Computed values

We ran GGA-PBEsol on CsCl-type lithium auride (+1.5% shear strain between [001] and [110]) and found that its mean distance to the nearest neighbour is 2.654 Å, its shortest distance from Li to its first shell of neighbours is 2.654 Å and its longest distance from Li to its first shell of neighbours is 2.692 Å.
When Au2PdInSn4 in P2/m (+0.75% biaxial strain in the (001) plane) is calculated with SevenNet-l3i5 (machine-learned potential), the volume is 24.5 Å³ per atom.
When Ga3Al3NAs5 in No. 25 is calculated with GGA-PBE, the hole mass (harmonic mean over directions) is 0.142 m_e.
Measurements on ZnS (F-43m) find a volume of 20.51 Å³/atom (diffraction). We ran GGA-PBE on cubic zinc monosulfide and found that its volume is 20.2 Å³ per atom.
When Li2ZrTeO6 in No. 146 (-1.6% biaxial strain in the (0001) plane) is calculated with GGA-PBE (remark: without LO-TO splitting), the top optical phonon is 776 cm⁻¹.
When lithium bismuthate (LiBiO3) in No. 167 (on the lattice of LiNbO3) is calculated with GGA-PBE (remark: without LO-TO splitting), the top optical phonon is 731 cm⁻¹.
We ran LDA on γ-trisilicon tetranitride (remark: doubtful) and found that its hole mass (harmonic mean over directions) is 0.785 m_e.
When CaIrO3-type gallium sesquioxide in No. 63 is calculated with RPBE (remark: doubtful: it includes the strain energy of another functional's geometry), the energy relative to the C2/m structure is 232.3 meV/atom.
We ran PBE+U on Pb2ZrSnO6 in Pmm2 (on the lattice of Pb2TiSnO6) and found that its theoretical band gap is 2.37 eV.
Experimentally, AuSb2 (Pa-3) has a band gap of 0 eV (a metal, no gap). We ran GGA-PBE on gold diantimonide (AuSb2) in No. 205 and found that its theoretical band gap is 0.00 eV.
When Na2YBiSb in P4/nmm is calculated with PET-OMat-S (machine-learned potential) (remark: without LO-TO splitting), the top optical phonon is 298 cm⁻¹.
We ran PET-OMAD-S (machine-learned potential) on TiGaAl in No. 109 and found that its lowest optical phonon at the zone centre (negative if imaginary) is 92.13 cm⁻¹.
When Y3Pd4 in R-3 is calculated with LDA, the density of states within about 0.4 eV of the Fermi level is 0.497 states/eV per atom.
We ran GGA-PBEsol on MnSb in P63/mmc (remark: doubtful) and found that its density of states within about 0.2 eV of the Fermi level is 0.646 states/eV per atom and its mean Fermi velocity is 3.634 10⁵ m/s.
We ran r²SCAN on Sc3InGa2N6 in No. 156 (-1.2% biaxial strain in the (0001) plane) and found that its lowest optical phonon at the zone centre (negative if imaginary) is 78.01 cm⁻¹, its mean electronic relative permittivity is 8.347 and its long-wavelength refractive index (mean over directions) is 2.889.
We ran LDA on ordered Hf0.25Zr0.75O2 in No. 25 and found that its energy of formation is -3.90 eV per atom.